Calculated properties

Crystal & Space group & Case & Functional & Remark & Result & measured \\
\hline
M'-type yttrium orthotantalate & - & input structure in space group P2/c & GGA-PBEsol & - & lattice constant a 5.105 Å; cell parameter along the b axis 5.422 Å; unit-cell parameter c 5.287 Å; mass density 7.630 g/cm3; nearest-neighbor distance averaged over all atoms 1.978 Å; conventional unit-cell parameter β 96.73 ° & a = 5.108 Å (powder XRD, on the paper's own axes); YTaO4 (M' monoclinic, P2/c): density = 7.55 g/cm³ (lightly doped phosphor) \\
CuCoF3 & R-3c & - & PBE+U & - & net magnetization 0.6 μB/atom & - \\
rhombohedral AuPd & R$\bar{3}$m & -0.5% equibiaxial strain in (0001) & GGA-PBE & - & average DOS within approximately ±0.2 eV of the Fermi level 0.623 states/eV per atom; Fermi-surface average of v$_F$ 5.345 10⁵ m/s & - \\
orthorhombic CuPtAsS$_2$ & Cmc2$_1$ & - & r²SCAN & doubtful & average DOS within approximately ±0.2 eV of the Fermi level 0.066 states/eV per atom & - \\
orthorhombic Sn$_2$In$_3$Ag$_3$ & Pmm2 & pressurized to 4 GPa & r²SCAN & - & theoretical bandgap 0.0 eV & - \\
orthorhombic Mg$_4$H$_7$F & Amm2 & ε_[010] = -0.5%, uniaxial & HSE06@PBE & - & theoretical bandgap 5.1 eV & - \\
tetragonal CsGeFI$_2$ & P4/mmm & - & PET-MAD-S 1.6 (machine-learned potential) & - & wavenumber of the lowest-lying optical phonon at the Brillouin zone centre (negative if imaginary) -319.1 cm-1 & - \\
orthorhombic InB$_7$P$_8$ & Pmm2 & pressurized to 1.5 GPa & LDA & - & average DOS within approximately ±0.4 eV of the Fermi level 0.083 states/eV per atom & - \\
orthorhombic ordered Hf$_{0.25}$Ti$_{0.75}$O$_2$ & C222 & - & optB88-vdW & - & V/N 12 Å³ per atom & - \\
orthorhombic Co$_3$Rh$_3$W$_2$ & Amm2 & ε_[001] = +2%, uniaxial & SevenNet-l3i5 (machine-learned potential) & - & V/N 14 Å³ per atom & - \\
CoPtGeSi & Pm & - & MACE-MPA-0 (machine-learned potential) & - & V/N 14 Å³ per atom & - \\
Pd2Fe3 & R-3m & - & GGA-PBE & - & average DOS within approximately ±0.2 eV of the Fermi level 1.013 states/eV per atom; spin polarization P close to the Fermi level -70.58 %; largest single-site spin moment (m$_{max}$) 2.966 Bohr magnetons & - \\
monoclinic Mo$_3$HfN$_4$ & P2/m & -1% equibiaxial strain in (001) & MACE-MPA-0 (machine-learned potential) & - & strain energy per atom 3.908 meV per atom; mean in-plane stress (negative in compression) -6.076 GPa & - \\
Ge4Si3 & R3m & -3.6% biaxial strain in the (0001) plane, other dimensions held & GGA-PBEsol & doubtful: the gap is so narrow that the bands may be crossed or inverted & theoretical smallest direct gap 1.143 eV & - \\
cubic AgInO & F$\bar{4}$3m & using the NaAgO cell parameters & GGA-PBE & - & nearest-neighbor distance averaged over all atoms 2.467 Å; avg. NN distance at the In site (4 neighbors) 2.467 Å & - \\
cubic TaPb$_2$FeO$_6$ & Fm$\bar{3}$m & +2% biaxial (111) strain at constant perpendicular cell length & GGA-PBEsol & doubtful & largest single-site spin moment (m$_{max}$) 4.008 Bohr magnetons; strain energy per atom -41.23 meV per atom & unstrained TaPb2FeO6 (alloy, R3m): ordered moment = 3.08 μB (for Fe, 10 K, neutron powder diffraction) \\
monoclinic AlGa$_6$P$_2$As$_5$ & Cm & - & GGA-PBE & - & V/N 23 Å³ per atom & - \\
orthorhombic tantalum(V) oxide (Ta$_2$O$_5$) & Cmmm & -1% equibiaxial strain in (100) & GGA-PBE & - & wavenumber of the lowest-lying optical phonon at the Brillouin zone centre (negative if imaginary) -56.85 cm-1; average ε$_∞$ 5.390; static refractive index n(0) averaged over directions 2.322 & unstrained Ta2O5 (phase not stated): electronic permittivity = 4.84 (from refractive index squared), refractive index = 2.24 (single crystal, at 514.5 nm) \\
monoclinic ordered CaW$_{0.5}$Mo$_{0.5}$O$_4$ & C2 & -0.5% equibiaxial strain in (010) & GGA-PBE & doubtful & electron band mass 3.78 m0 & - \\
monoclinic sodium monosilicide (NaSi) & C2/c & +0.8% equibiaxial strain in (001) & SevenNet-l3i5+D3(BJ) (machine-learned potential) & - & strain energy per atom 0.335 meV per atom; mean in-plane stress (negative in compression) 0.302 GPa & - \\
orthorhombic TiZrHfN$_3$ & Imm2 & ε_[100] = +1.5%, uniaxial & AM05 & - & average DOS within approximately ±0.2 eV of the Fermi level 0.377 states/eV per atom & - \\
Hf2Si6C7Ge & P3m1 & - & MACE-MPA-0 (machine-learned potential) & without LO-TO splitting & maximum zone-center phonon frequency (no LO-TO splitting) 843 cm-1 & - \\
orthorhombic ordered Hg$_{0.25}$Zn$_{0.75}$Se$_{0.5}$Te$_{0.5}$ & Pmm2 & - & r²SCAN & - & V/N 27 Å³ per atom & - \\
rhombohedral HfZn$_2$GeO$_6$ & R3 & - & optB86b-vdW & - & directionally averaged hole effective mass (harmonic mean) 3.511 m0 & - \\
ScMo2Cr & P2/m & - & GGA-PBEsol & - & avg. NN distance at the Sc site (14 neighbors) 2.892 Å & - \\
A-type Y2O3 & P-3m1 & at 2.5 GPa & GGA-PBE & - & lattice constant a 3.655 Å; unit-cell parameter c 5.840 Å; mass density 5.549 g/cm3; nearest-neighbor distance averaged over all atoms 2.270 Å; shortest center-to-vertex distance in the Y coordination polyhedron 2.196 Å; maximum distance from Y to its first-shell neighbors 2.562 Å & Y2O3 (bcc, Ia-3) at ambient pressure: density = 5.03 g/cm³ \\
trigonal Ti$_2$HfN$_3$ & P$\bar{3}$m1 & +0.8% equibiaxial strain in (11$\bar{2}$0) & MACE-MPA-0 (machine-learned potential) & - & strain energy per atom 1.984 meV per atom; mean in-plane stress (negative in compression) 3.804 GPa & - \\
orthorhombic NiPtCoAl & Pmmm & ε_[001] = +1%, uniaxial & LDA & - & average DOS within approximately ±0.2 eV of the Fermi level 1.119 states/eV per atom; Fermi-surface average of v$_F$ 2.304 10⁵ m/s; spin polarization P close to the Fermi level -47.43 %; largest single-site spin moment (m$_{max}$) 1.119 Bohr magnetons & - \\
hexagonal ordered Ge$_{1.5}$Si$_{1.5}$N$_4$ & P$\bar{6}$ & ε_[0001] = +0.5%, uniaxial & GGA-PBEsol & without LO-TO splitting & maximum zone-center phonon frequency (no LO-TO splitting) 974 cm-1 & - \\
BP & P63/mmc & - & rev-vdW-DF2 & doubtful & single-crystal elastic constant C44 7.67 GPa; Poisson's ratio (Hill) 0.226 & BP (F-43m): Poisson's ratio = 0.19 \\
GeSiO4 & P-421m & -1% biaxial strain in the (001) plane & CHGNet 0.3.0 (machine-learned potential) & - & strain energy per atom 2.121 meV per atom; mean in-plane stress (negative in compression) -3.982 GPa & - \\
LaSi2 & I4/mmm & - & r²SCAN & - & theoretical bandgap 0.0 eV & LaSi2 (tetragonal, I41/amd): band gap = 0 eV (a metal, no gap) \\